Simulation summary

[DFT-LDA] Rb2AgIrF6 (space group Fm-3m): cell volume per atom = 15.5 Å^3/atom
[r2SCAN+SOC] RuMnTe4 (space group P2/m): average DOS within approximately ±0.2 eV of the Fermi level = 0.571 states/eV per atom, largest on-site spin moment = 3.587 μB, highest atom-resolved orbital moment mL in absolute value = 0.046 μB
[HSE06+D3(BJ)] ordered ZnSi0.5Ge0.5Se3 (space group R3): directionally averaged hole effective mass (harmonic mean) = 0.345 m₀, energy relative to the composition-weighted average of ZnGeSe3 and ZnSiSe3 in their R-3 forms = 0.797 meV/atom
[DSH] TiSiC2 (space group P3m1), at 6 GPa: calculated minimum direct band gap = 1.893 eV
[r2SCAN meta-GGA] ordered Hf0.5Zr1.5Ge0.5Si0.5 (space group C2): theoretical density = 7.844 g/cm^3, mean nearest-neighbor separation = 2.775 angstrom, lattice parameter along the a axis = 5.323 angstrom, b lattice parameter = 9.400 angstrom, c = 5.382 angstrom, conventional unit-cell parameter β = 119.6 degrees
[DFT (PBEsol)] Ga2Al2N3P (space group Cmm2): modulus of rigidity (Hill average) = 83.03 GPa, E_Hill = 210.4 GPa, Poisson's ratio (Voigt–Reuss–Hill average) = 0.267, theoretical Vickers hardness (Hv, empirical model) = 12.54 GPa, vL (polycrystal) = 7.827 km/s
[AM05] Pt3Pd (space group I4/mmm), +3% biaxial strain in the (001) plane, other dimensions held: average DOS within approximately ±0.2 eV of the Fermi level = 1.921 states/eV per atom, mean carrier speed at the Fermi energy = 2.879 10⁵ m/s, energy relative to the unstrained structure = 41.94 meV/atom, average in-plane stress (σxx + σyy)/2 (tensile > 0) = 14.16 GPa
[DFT-LDA] Sc5AgSe8 (space group F-43m): directionally averaged hole effective mass (harmonic mean) = 0.598 m₀
[DFT (PBEsol)] La2ZnPdO6 (space group R-3) (remark: without LO-TO splitting): maximum zone-center phonon frequency (no LO-TO splitting) = 624 cm⁻¹
[HSE06 hybrid DFT] YCo2Sn (space group I4/mmm), on the lattice of YRh2Sn: calculated E_gap = 0.00 eV
[DFT (PBEsol)] BeCd3S4 (space group I-42m): formation energy = -0.74 eV/atom
[DFT (PBEsol)] ordered MgTe0.25Se0.75 (space group Pm-3m), +2% biaxial strain in the (111) plane, other dimensions held (remark: without LO-TO splitting): maximum zone-center phonon frequency (no LO-TO splitting) = 254 cm⁻¹
[mBEEF] ordered Cs0.5K0.5H (space group R3m), on the lattice of CsRbH2: calculated minimum direct band gap = 3.347 eV
[revTPSS] Cs2SrCd2S4 (space group C2/m), on the lattice of Cs2SrZn2S4: calculated E_gap = 2.18 eV
[r2SCAN meta-GGA] Cu2Si (space group P-62m): basal-plane resistivity due to electron-phonon scattering at 300 K = 15.07 μΩ cm, phonon resistivity ρph parallel to c at T = 300 K = 16.62 μΩ cm, total EPC strength λ = 0.312, conduction-electron mean free path at 300 K = 12.30 nm
[SevenNet-l3i5 (machine-learned potential)] SrO2 (space group Cmcm), -2% uniaxial strain along [100]: cell volume per atom = 17.5 Å^3/atom [experimental value: unstrained SrO2 (I4/mmm): volume 13.76 Å³/atom (diffraction)]